| Formula | Symmetry | Case | Functional | Cell volume per atom [Å³/atom] | observed |
|---|---|---|---|---|---|
| PdPtGeSi | Pm | at 2.5 GPa | PET-OMat-S (machine-learned potential) | 16 | - |
| scandium zinc silicide (Sc₂ZnSi) | P4/mmm, #123 | - | SevenNet-l3i5 (machine-learned potential) | 18 | - |
| B2 ZrRh | - | - | PET-OMat-S (machine-learned potential) | 18 | volume 17.89 Å³/atom (diffraction) |
| AlB2-type MgB₂ | P6/mmm, #191 | - | DFT-PBEsol | 9 | volume 9.68 Å³/atom (diffraction) |
| ordered Ge₀.₆₂₅Si₀.₃₇₅ | P3m1, #156 | +1.2% isotropic strain within the (0001) plane | DFT-PBEsol | 22 | - |
| Cd2Zn2S3Se | P3m1 | - | rev-vdW-DF2 | 24 | - |
| Sn₂SbTaO₆ | Pmm2, #25 | - | DFT (LDA) | 15 | - |
| NaI | Fm-3m | +0.8% biaxial strain in the (110) plane | DFT-PBEsol | 33 | unstrained NaI (Fm-3m): volume 33.90 Å³/atom (diffraction) |